Computed values

We ran PBE on CaCO3 [Pnma] (-1% biaxial strain in the (010) plane) and found that its cell volume per atom is 12.7 Å³ per atom. In the lab, unstrained CaCO3 (Pnma) shows a volume of 12.53 Å³/atom (diffraction).

We ran PBEsol on fluorite-type SnO2 [Fm-3m] (on the lattice of ZrO2) and found that its hole effective mass m_h* harmonically averaged over directions is 1.041 m0.

We ran MEAM (force field) on wurtzite AlN [P63mc] (+1% biaxial strain in the (0001) plane) and found that its total energy per atom referenced to zero strain is 2.251 meV per atom and its average in-plane normal stress (+ tensile, − compressive) is 3.377 GPa.

When Li2MgMnPd4 intermetallic [R-3m] (-3.6% biaxial strain in the (0001) plane) is calculated with SCAN, the net magnetization is 0.57 μB/atom.